Simulation summary

[PBEsol] RuCo5 (P-62m) (remark: without LO-TO splitting): ω_max(Γ) = 297 cm-1
[r2SCAN] zinc-blende AlP (F-43m), +1.2% uniaxial strain along [111] (remark: without LO-TO splitting): ω_max(Γ) = 437 cm-1; vs experimental value: unstrained AlP (zincblende, F-43m): zone-centre TO phonon = 54.5 meV
[r2SCAN+D3(BJ)] AuPS2 (Cm), uniaxial strain ∥ [001]: +0.8% (remark: without LO-TO splitting): ω_max(Γ) = 676 cm-1
[PET-OMAD-S (machine-learned potential)] Rb2AuCl (Cmcm), uniaxial strain ∥ [010]: -2.4% (remark: without LO-TO splitting): ω_max(Γ) = 161 cm-1
[LDA] Heusler MnRh2Al (remark: without LO-TO splitting): ω_max(Γ) = 313 cm-1
[r2SCAN] Ga3SeS (P2/m) (remark: without LO-TO splitting): ω_max(Γ) = 218 cm-1
[HSE06] ordered MgScMo0.5W0.5O4 (C2/m), +1.5% axial strain along [010] at fixed cross-section (remark: not the ground state; without LO-TO splitting): ω_max(Γ) = 648 cm-1
[LDA+U] YMgZnAl (F-43m), at 1.5 GPa (remark: without LO-TO splitting): ω_max(Γ) = 279 cm-1
[r2SCAN] LaHfRh2 (P4/mmm) (remark: without LO-TO splitting): ω_max(Γ) = 171 cm-1
[SevenNet-l3i5 (machine-learned potential)] ZrWCoSi2 (I-4m2), biaxially strained by -3% in the (110) plane (remark: without LO-TO splitting): ω_max(Γ) = 547 cm-1
[HSE06] Ba2SrSnO (P4/mmm) (remark: without LO-TO splitting): ω_max(Γ) = 203 cm-1
[rVV10] ScTlTe3 (Cmc21) (remark: without LO-TO splitting): ω_max(Γ) = 216 cm-1
[r2SCAN] NbMo3 (P4/mmm) (remark: without LO-TO splitting): ω_max(Γ) = 262 cm-1
[PBEsol] Rb2ZrCl2Br4 (C2/m), uniaxial strain ∥ [010]: -1% (remark: without LO-TO splitting): ω_max(Γ) = 303 cm-1
[PBEsol] AlRuPdIn (F-43m) (remark: without LO-TO splitting): ω_max(Γ) = 246 cm-1
[PBE0] zinc-blende cadmium selenide (remark: without LO-TO splitting): ω_max(Γ) = 163 cm-1; vs experimental value: zone-centre TO phonon = 169 cm⁻¹ (zincblende, 300 K)
[HSE06] VCrB2 (Amm2) (remark: without LO-TO splitting): ω_max(Γ) = 800 cm-1
[MACE-MPA-0 (machine-learned potential)] Au3Cu5 (Cmmm) (remark: without LO-TO splitting): ω_max(Γ) = 195 cm-1
[PBEsol] 2H-indium arsenide (remark: without LO-TO splitting): ω_max(Γ) = 211 cm-1; vs experimental value: InAs (P63mc): highest zone-centre phonon = 217.2 cm⁻¹ (nanostructure, 78 K, Raman scattering)
[r2SCAN] ordered Hf0.5Zr0.5RuP (P-4m2) (remark: without LO-TO splitting): ω_max(Γ) = 268 cm-1
[rVV10] orthorhombic copper germanate (Pmma) (remark: not the ground state; without LO-TO splitting): ω_max(Γ) = 756 cm-1; vs experimental value: highest zone-centre phonon = 879 cm⁻¹ (Raman scattering)
[EAM (force field)] Co3Ag2Cu3 (P3m1) (remark: without LO-TO splitting): ω_max(Γ) = 290 cm-1
[r2SCAN] WSTe (F-43m), at the lattice parameters of SnSTe (remark: without LO-TO splitting): ω_max(Γ) = 403 cm-1
[SevenNet-l3i5 (machine-learned potential)] W3Ge (Pm-3n) (remark: without LO-TO splitting): ω_max(Γ) = 232 cm-1